{"formula": "Si5Ge4Sn", "sg": "#160", "case": "at 4 GPa", "xc": "MACE-MPA-0 (machine-learned potential)", "volume [Å^3/atom]": 21.8}
{"formula": "K2PtC2", "sg": "#164", "case": "+4.5% biaxial strain in the (11-20) plane", "xc": "PET-OMat-S (machine-learned potential)", "volume [Å^3/atom]": 26.1}
{"formula": "SbNb2AsO10", "sg": "Pm", "xc": "r2SCAN", "volume [Å^3/atom]": 13.0}
{"formula": "MnCo", "sg": "#221", "case": "+1.5% biaxial strain in the (111) plane", "xc": "PBEsol", "volume [Å^3/atom]": 11.3}
{"formula": "Y3ScO6", "sg": "#156", "xc": "SevenNet-0 (machine-learned potential)", "volume [Å^3/atom]": 13.3}
{"formula": "HfTiRuN3", "sg": "#156", "xc": "RPBE", "volume [Å^3/atom]": 10.7}
{"formula": "FeNiB2", "sg": "#31", "case": "-0.75% uniaxial strain along [100]", "xc": "PBE", "volume [Å^3/atom]": 7.9}
{"formula": "Ni2GeSi", "sg": "#26", "case": "+1.5% biaxial strain in the (001) plane", "xc": "PBEsol", "volume [Å^3/atom]": 12.7}
{"formula": "rocksalt cesium chloride", "sg": "#225", "xc": "LDA", "volume [Å^3/atom]": 38.0, "experiment": "volume = 43.24 Å³/atom (diffraction)"}
{"formula": "NaAgClI", "sg": "#160", "case": "at 2 GPa", "xc": "PBEsol", "volume [Å^3/atom]": 24.1}
{"formula": "InAlN2", "sg": "#156", "xc": "PBE+D3(BJ)", "volume [Å^3/atom]": 13.0}
{"formula": "anatase-type zirconia", "sg": "#141", "case": "+1.5% biaxial strain in the (001) plane", "xc": "PET-OMat-S (machine-learned potential)", "volume [Å^3/atom]": 14.8, "experiment": "unstrained ZrO2 (P21/c): volume = 11.73 Å³/atom (298 K, diffraction)"}